BaAlBO3F2 (space group P-62c), Hg substituting for Al, 1 in 6 by SCAN0 -> calculated maximum gap around the Fermi energy 4.986 eV, calculated E_LUMO − E_HOMO 0.000 eV, total magnetic moment per cell 1 μ_B, maximum spin magnetic moment on a single atom 0.220 μ_B; vs experiment: undoped BaAlBO3F2 (P-62c): optical gap 7.52 eV (UV absorption edge)